Formula	Symmetry	System	Functional	Volume [Å³/atom]	measured
lithium oxide (LiO)	P-6m2, No. 187	-	DFT-HSE06	8.2	LiO (P63/mmc): volume = 8.47 Å³/atom (diffraction)
SnGe	Pmna	-1% uniaxial strain along [010]	DFT-r2SCAN	28.5	-